| formula | symmetry | system | functional | remark | result | observed |
|---|---|---|---|---|---|---|
| Mo2V2W | R-3m, No. 166 | - | PET-OMat-S (machine-learned potential) | - | lowest optical phonon frequency at Γ (imaginary shown as negative) 171.5 1/cm | - |
| BiNbO4 | C2/c | - | DFT (r2SCAN) | - | calculated bandgap energy 2.9 eV | BiNbO4 (Pnna): optical gap 3.08 eV (at an unstated temperature, by diffuse reflectance, on a polycrystal) |
| Co3Sn4 | R-3m, No. 166 | on the lattice of Rh3Sn4 | DFT (PBEsol) | - | bulk modulus B0 66 GPa | - |
| Ge3N4O2Si | P1, No. 1 | +1.5% biaxial strain in the (001) plane | evGW@r2SCAN | - | calculated minimum direct band gap 6.047 eV | - |
| Be4Mg2SeTe5 | Cm, No. 8 | at 2 GPa | BEEF-vdW | doubtful | harmonic mean of the directional hole effective masses 0.397 m₀ | - |
| C6H4BClF3AsO2 | C2/c, No. 15 | - | rVV10 | without LO-TO splitting | highest-frequency Γ mode without LO–TO splitting 3549 1/cm | - |
| FePTe | P21/c | - | B3PW91 | - | calculated minimum direct band gap 2.249 eV | - |
| Pb2SSeSnTe | Cm, No. 8 | - | DFT (r2SCAN) | - | E_f -0.5 eV per atom | - |
| GaIn5Sb6 | C222, No. 21 | +3% biaxial strain in the (010) plane | hybrid DFT (HSE06) | - | calculated bandgap energy 0.0 eV | - |
| Pb4Sn4SeTe7 | R3m | - | rSCAN | doubtful: it includes the strain energy of another functional's geometry | E_f -0.4 eV per atom | - |
| S3Se5Ti3V | P3m1, No. 156 | - | PBEsol+DMFT | - | largest screened d-shell local moment in the paramagnetic phase 0.640 μ_B; max. instantaneous d moment 1.864 μ_B; QP mass enhancement 1.571 | - |
| PtTa | Pmma, No. 51 | - | PET-OMat-S (machine-learned potential) | - | Hill shear modulus 91.33 GPa; E_VRH 242.3 GPa; Hill-averaged Poisson ratio 0.327; polycrystalline longitudinal elastic wave velocity vl 4.331 km s⁻¹; transverse elastic wave velocity in the polycrystal 2.197 km s⁻¹; θD from elastic constants 288.0 K | - |
| HfMnPd | I4mm, No. 107 | - | DFT (LDA) | not the ground state | electronic DOS in a window of about ±0.2 eV centered on the Fermi energy 0.702 states/eV per atom; ⟨vF⟩ 3.742 10⁵ m/s; spin polarization near the Fermi level -6.84 %; largest local spin magnetic moment μ_spin 3.101 μ_B | - |
| CrN4NbZr2 | I-4m2, No. 119 | spins ferromagnetic | DFT (LDA) | - | electronic DOS in a window of about ±0.4 eV centered on the Fermi energy 0.435 states/eV per atom; spin polarization near the Fermi level 18.05 %; largest local spin magnetic moment μ_spin 2.641 μ_B | - |
| CaNbS3 | Pm-3m, No. 221 | - | rMS-RPBEl | - | E_f -1.1 eV per atom | - |
| InScTe2 | R-3m, No. 166 | - | DFT (PBEsol) | - | θD from elastic constants 218.7 K | - |